{"formula": "In2BiRbI6", "sg": "No. 146", "xc": "HSE06", "calculated electronic band gap [eV]": 2.49}
{"formula": "Sc2AsO2", "sg": "No. 139", "xc": "r2SCAN", "calculated electronic band gap [eV]": 0.00}
{"formula": "ZnTi", "sg": "No. 123", "xc": "PBEsol+DMFT", "calculated electronic band gap [eV]": 0.00}
{"formula": "alpha-germanium monotelluride", "sg": "No. 160", "xc": "TPSSh", "calculated electronic band gap [eV]": 0.85, "lab value": "optical gap 0.5 eV"}
{"formula": "InHf2N", "sg": "No. 194", "xc": "AM05", "calculated electronic band gap [eV]": 0.00}
{"formula": "cobalt (Co)", "sg": "No. 166", "xc": "r2SCAN", "calculated electronic band gap [eV]": 0.00, "lab value": "Co (P63/mmc): band gap 0 eV (a metal, no gap)"}
{"formula": "RhAu2Sc3", "sg": "No. 123", "xc": "HSE06", "calculated electronic band gap [eV]": 0.00}
{"formula": "AgCuTl2S2", "sg": "No. 115", "xc": "HISS", "calculated electronic band gap [eV]": 1.15}
{"formula": "MnScAsO", "sg": "No. 129", "case": "(001) plane strained biaxially by +1%", "xc": "r2SCAN", "calculated electronic band gap [eV]": 0.00}
{"formula": "cubic antiperovskite Sr3SiO", "sg": "No. 221", "xc": "r²SCAN0", "calculated electronic band gap [eV]": 0.94, "lab value": "Sr3SiO (Pnma): band gap 0.84 eV (powder, diffuse reflectance)"}
{"formula": "AlSc2Ga2N5", "sg": "No. 160", "xc": "PBEsol", "calculated electronic band gap [eV]": 0.70}
{"formula": "SnNi3N", "sg": "No. 221", "xc": "BLYP", "calculated electronic band gap [eV]": 0.00}